Simulation summary

HSE06@PBE predicts that Mg₂Cd₂Se₃Te (space group #8) has a theoretical bandgap energy of 1.73 eV. DFT-PBE predicts that lonsdaleite (C) (space group P63/mmc) has an elastic stiffness c33 of 1292 GPa and an elastic stiffness c44 of 465.1 GPa. DFT-PBEsol predicts that LiBaLaTeO6 (space group F-43m) (at 4 GPa) has a CBM effective mass of 1.07 mₑ. DFT-PBEsol gives GaNbC2 (space group P63mc) a theoretical bandgap energy of 0.21 eV. DFT-PBE gives TiSn₂GeO₈ (space group #35) (with the lattice vectors of HfSn₂GeO₈) (remark: doubtful) a CBM effective mass of 0.28 mₑ. DFT-PBE predicts that Ge₂SeTe (space group #166) (remark: without LO-TO splitting) has an ω_max(Γ) of 165 1/cm. RPBE predicts that GeSSe (space group #74) has a mean density of states in a window of roughly ±0.4 eV centred on EF of 0.221 states/eV per atom. DFT (LDA) predicts that a sheet of WSeTe (remark: doubtful) has an E_vac − E_CBM of 4.06 eV. DFT-PBE predicts that CuP2 (space group P21/c) has a theoretical bandgap energy of 0.81 eV. When it is measured, the band gap is 1.51 eV (optical absorption edge at room temperature). DFT-PBEsol gives ScTaO₄ (space group #36) (under 5 GPa pressure) a theoretical bandgap energy of 3.74 eV. LDA+U predicts that SnO2 (space group P3221) (remark: doubtful) has a directionally averaged hole effective mass (harmonic mean) of 4.325 mₑ. rVV10 gives Ge2SbAlTe5 (space group P3m1) (at 6 GPa) an average volume per atom of 26.7 Å³/atom. DFT (LDA) predicts that FePO₄ (space group #63) (non-spin-polarized) has a mean density of states in a window of roughly ±0.4 eV centred on EF of 0.870 states/eV per atom and a relative energy vs. the run started from ferromagnetic order of 366.7 meV per Fe atom. rSCAN predicts that a sheet of TaSnS3Se has a mean density of states in a window of roughly ±0.2 eV centred on EF of 0.373 states/eV per atom. DFT-PBEsol gives HfTi₂VO₈ (space group #65) ((010) biaxial strain, ε = +1.6%) a net spin moment of 0.08 μB/atom. r2SCAN+D3(BJ)-ATM predicts that TiSnTe₄ (space group #10) has a bulk elastic modulus of 28 GPa. PBE+U predicts that YLu₃V₄O₁₆ (space group #21) has a formation energy of -3.21 eV/atom. AM05 gives PtNi3Si4 (space group Pm) a formation energy of -0.65 eV/atom. DFT-PBEsol gives SnSi₃O₈ (space group #160) (remark: doubtful) a theoretical smallest valence-to-conduction band gap at the same k-point of 3.262 eV. DFT-PBE predicts that cubic NaNbO₃ has a density of 4.337 g/cm^3, a mean distance to the closest neighbouring atom of 2.151 Å, a lattice parameter along the a axis of 3.974 Å and a shortest interatomic distance involving Nb of 1.987 Å. Experimentally, NaNbO3 (Pm-3m) has a = 3.942 Å (cubic perovskite). Experimentally, NaNbO3 (orthorhombic, Pbcm) has a density of 4.55 g/cm³. DFT (LDA) predicts that L11 PdPt (+1.5% [112̄0]/[0001] shear strain) has a mean distance to the closest neighbouring atom of 2.723 Å, a smallest first-neighbour distance of palladium of 2.723 Å and a first-shell Pd bond distance (max.) of 2.757 Å. r2SCAN0 predicts that ZrO₂ (space group #137) has a theoretical bandgap energy of 6.89 eV. Experiment gives it a band gap of 5.8 eV (tetragonal). DFT (LDA) gives 2H β-GaSe an average volume per atom of 23.6 Å³/atom. Measurements on GaSe (P63/mmc) find a volume of 24.13 Å³/atom (diffraction). rev-vdW-DF2 gives MgSnSSe (space group #187) (under 1.5 GPa pressure) a relative change in volume ΔV/V0 of -6.869 %. GW (G₀W₀@PBE) gives Ca3S2Se (space group P-6m2) a theoretical smallest valence-to-conduction band gap at the same k-point of 4.144 eV. DFT-PBEsol predicts that a two-dimensional structure of Nb₃SnSe₂S₆ (biaxial in-plane strain ε = +3%) has a mean distance to the closest neighbouring atom of 2.508 Å, a vertical distance between the top and bottom atoms of 3.204 Å, a smallest first-neighbour distance of niobium of 2.461 Å and a first-shell Nb bond distance (max.) of 2.651 Å. rev-vdW-DF2 gives rock-salt HfN (space group #225) a mean density of states in a window of roughly ±0.2 eV centred on EF of 0.304 states/eV per atom, an average electron speed at the Fermi level of 10.82 10⁵ m/s, a G_VRH of 168.5 GPa, an E_VRH of 420.5 GPa, an elastic stiffness c11 of 613.9 GPa and an elastic stiffness c12 of 109.9 GPa. Experiment gives HfN (Fm-3m) a shear modulus of 202 GPa (cubic), a Young's modulus of 411 GPa (rock salt), a C11 of 679 GPa (295 K, neutron scattering) and a C12 of 119 GPa (rock salt). DFT-PBE gives ScGa₂AlO₆ (space group #146) (R3 configuration, 54% heteroatomic pairs) an average volume per atom of 10.2 Å³/atom. DFT-PBEsol predicts that CdHgZn₃S₅ (space group #160) ((112̄0) biaxial strain, ε = -0.75%) has an average volume per atom of 21.3 Å³/atom. DFT-PBEsol predicts that HfZrS4 (space group P-4m2) has a formation energy of -1.40 eV/atom. B3LYP gives GaNbO₄ (space group #115) a theoretical bandgap energy of 3.95 eV. SevenNet-l3i5 (machine-learned potential) gives Na₂LaYO₄ (space group #12) (-1% strain applied along the [100] axis) a ΔE vs. the undeformed cell of 0.401 meV atom⁻¹ and a uniaxial stress (+ tensile, − compressive) of -0.832 GPa.